Computed values

formula & symmetry & system & method & remark & result & experiment \\
\hline
Al$_{4}$IrCoTi$_{4}$ & P$\bar{1}$, #2 & - & HSE06 & - & net moment 0.3 μB per atom & - \\
Al$_{3}$PdHf$_{2}$ & R$\bar{3}$m, #166 & - & PBEsol & - & resistivity times mean free path, ρλ (in the basal plane) 17.85 10⁻¹⁶ Ω m²; resistivity times mean free path, ρλ (along c) 11.18 10⁻¹⁶ Ω m²; Poisson's ratio (Hill average) 0.250; longitudinal speed of sound in a polycrystal 5.314 km/s; transverse speed of sound in a polycrystal 3.069 km/s; elastic Debye temperature 397.1 K & - \\
ordered MoS$_{1.2}$Se$_{0.8}$ & Cm, #8 & - & HSE06+D3(BJ) & doubtful & mean electron mass 0.62 electron masses & - \\
Th$_{2}$NAsO & P3m1, #156 & +1.5% biaxial strain in the (0001) plane, other dimensions held & r2SCAN & - & lowest optical phonon at the zone centre (negative if imaginary) 86.10 cm⁻¹; mean electronic relative permittivity 8.533; long-wavelength refractive index (mean over directions) 2.921 & - \\
hafnium ditelluride (HfTe$_{2}$) & P6$_{3}$mc, #186 & -2% biaxial strain in the (0001) plane & r2SCAN+rVV10 & - & lowest optical phonon at the zone centre (negative if imaginary) 16.50 cm⁻¹ & - \\
BiNa$_{2}$AgBr$_{6}$ & R3, #146 & - & HSE06 & - & calculated band gap 3.3 eV & - \\
HfSc$_{2}$Te$_{4}$ & Cmmm, #65 & +1% biaxial strain in the (001) plane & BEEF-vdW & - & volume 29 Å³ per atom & - \\
W$_{4}$VZr & F$\bar{4}$3m, #216 & - & PBEsol+DMFT & - & largest lasting moment of a d shell in the paramagnet 0.359 μB; largest instantaneous moment of a d shell 2.013 μB; mass enhancement of the quasiparticles 1.141 & - \\
AlAgZr & P$\bar{6}$m2, #187 & - & BLYP & - & lowest optical phonon at the zone centre (negative if imaginary) 93.93 cm⁻¹ & - \\
Ga$_{2}$Pt$_{2}$YSr & P$\bar{3}$m1, #164 & - & PBEsol & - & density of states within about 0.2 eV of the Fermi level 0.553 states/eV per atom; shear modulus (Hill average) 28.35 GPa; Young's modulus (Hill average) 76.27 GPa; elastic constant C11 150.9 GPa; elastic constant C12 91.94 GPa; elastic constant C13 56.14 GPa & - \\
ZrIrZnIn & F-43m & +2% uniaxial strain along [110] & MS-B86bl & - & density of states within about 0.2 eV of the Fermi level 0.199 states/eV per atom; mean Fermi velocity 2.548 10⁵ m/s; energy relative to the unstrained cell 0.676 meV/atom; uniaxial stress, positive in tension 1.234 GPa & - \\
K2PbSnAs2 & P3m1 & - & PET-OMat-S (machine-learned potential) & - & shear modulus (Hill average) 11.87 GPa; Young's modulus (Hill average) 29.91 GPa; elastic constant C11 40.96 GPa; elastic constant C12 14.82 GPa; elastic constant C13 12.57 GPa; elastic constant C33 28.76 GPa & - \\
CsKO2Cl & Cm & - & PBEsol & - & bulk modulus 18 GPa & - \\
ZnAg$_{2}$GeTe$_{4}$ & I$\bar{4}$2m, #121 & - & PBEsol & - & lowest optical phonon at the zone centre (negative if imaginary) 33.59 cm⁻¹; mean lattice thermal conductivity at 300 K 2.039 W/(m K); lattice thermal conductivity across the c axis at 300 K 2.176 W/(m K); lattice thermal conductivity along the c axis at 300 K 1.764 W/(m K); mean lattice thermal conductivity at 300 K with a single isotope of each element 2.057 W/(m K) & - \\
Pd$_{2}$VNb & P4/mmm, #123 & on the lattice of TaNbPd2 & HSE06 & - & density of states within about 0.2 eV of the Fermi level 0.651 states/eV per atom; mean Fermi velocity 4.855 10⁵ m/s & - \\
indium bismuthide (InBi) & P4/nmm, #129 & +1.5% shear strain between [100] and [001] & PBEsol & - & mean distance to the nearest neighbour 3.119 Å; shortest distance from In to its first shell of neighbours 3.119 Å; longest distance from In to its first shell of neighbours 3.849 Å & - \\
B3 beryllium telluride & - & - & PBEsol & - & shear modulus (Hill average) 40.68 GPa; Young's modulus (Hill average) 99.65 GPa; elastic constant C11 99.95 GPa; elastic constant C12 40.54 GPa; elastic constant C44 50.22 GPa & BeTe (F-43m): C11 = 89 GPa (film, Raman frequencies of folded acoustic phonons) \\
TeCl$_{3}$ & Cm, #8 & at 4 GPa & HSE06+D3 & without LO-TO splitting & top optical phonon 344 cm⁻¹ & - \\
PtRu & Pmma, #51 & - & r2SCAN & - & volume 14 Å³ per atom & - \\
PdAuAgIn2 & P3m1 & on the lattice of NiAuAgIn2 & r2SCAN & - & density of states within about 0.2 eV of the Fermi level 0.357 states/eV per atom & - \\
PtIr$_{2}$ & Immm, #71 & - & HISS+SOC & - & density of states within about 0.2 eV of the Fermi level 0.781 states/eV per atom; mean Fermi velocity 5.282 10⁵ m/s & - \\
AuMoZr$_{2}$ & P4/mmm, #123 & - & MS-PBEl & - & volume 19 Å³ per atom & - \\
RuLa & Pm$\bar{3}$m, #221 & - & HSEsol+SOC & - & bulk modulus 107 GPa & - \\
MoV$_{5}$ & P$\bar{3}$m1, #164 & - & OFR2 & - & volume 13 Å³ per atom & - \\